RuRh (R-3m)
functional: r2SCAN meta-GGA
mean atomic volume: 14 Å3/atom

PbFCl-type BaFBr
functional: HSE06 hybrid DFT
calculated minimum vertical band gap: 6.041 eV
measured: band gap 8.3 eV (excitation spectrum threshold)